Task: estimate the PET-OMAD-S (machine-learned potential) result for marcasite FeS2 [Pnnm] (-1% biaxial strain in the (001) plane) (remark: without LO-TO splitting).
Answer: highest Γ-point phonon frequency 469 cm^-1
When unstrained FeS2 (Pnnm) is measured, the highest zone-centre phonon is 455 cm⁻¹ (Raman scattering).

Task: estimate the DFT-PBE result for SnSiGe2 [R3m].
Answer: mean atomic volume 26 Å3/atom

Q: What does PET-OMat-S (machine-learned potential) give for FeTlO₃ [R3̄c]?
A: The VRH shear modulus G is 54.23 GPa, the E_Hill is 143.9 GPa, the frequency of the highest optical mode at Γ in the computed cell is 601.6 cm^-1, the Poisson's ratio (Hill) is 0.327, the isotropic aggregate VP is 4.988 km s⁻¹ and the aggregate shear-wave velocity VS is 2.531 km s⁻¹.

Task: estimate the optB86b-vdW result for SnZrCo₂H₆ [Amm2] (magnetic ordering: ferromagnetic) (remark: doubtful).
Answer: highest spin magnetic moment among all atomic sites 0.220 μB

Q: What does DFT-PBE give for PtPd2TiSi4 [Pm] (on the lattice of PtPd2NiSi4)?
A: The mean NN distance is 2.440 Å and the avg. NN distance at the Ti site (10 neighbors) is 2.645 Å.

Task: estimate the rev-vdW-DF2 result for Ge2SiC [P3m1] (at 0.5 GPa).
Answer: lattice parameter a 3.021 Å, c 8.293 Å, theoretical density 4.697 g/cm³, mean NN distance 2.061 Å, shortest bond length from C to its first coordination sphere 1.849 Å and largest C–ligand distance in the first coordination shell 2.034 Å

Q: What does DFT-PBE give for Ga₃MnSc₄ [I4/mcm]?
A: The E_form is -0.5 eV/atom.

Q: What does GLLB-SC give for a freestanding sheet of ordered Sn₀.₅Ge₀.₅Te (in-plane strain: +2%, biaxial)?
A: The average electron effective mass is 0.12 m_0.

Task: estimate the optB88-vdW result for SbNbCl₈ [Cmmm].
Answer: mean atomic volume 27 Å3/atom

Task: estimate the r²SCAN+D3(BJ) result for Ta₂ZrHfSe₈ [P2/m] (under biaxial strain of +3% in the (001) plane).
Answer: largest Zr–ligand distance in the first coordination shell 2.709 Å and out-of-plane strain ε⊥ for the (001) orientation -1.387 %

Task: estimate the DFT-PBE result for AlCrTiC [P3̄m1] (under biaxial strain of -1% in the (0001) plane).
Answer: calculated band gap 0.0 eV

Q: What does LAK give for bcc Co?
A: The total magnetic moment per atom is 2.0 μB per atom.
In experiments on it, the saturation moment per atom is 1.41 μB (bcc).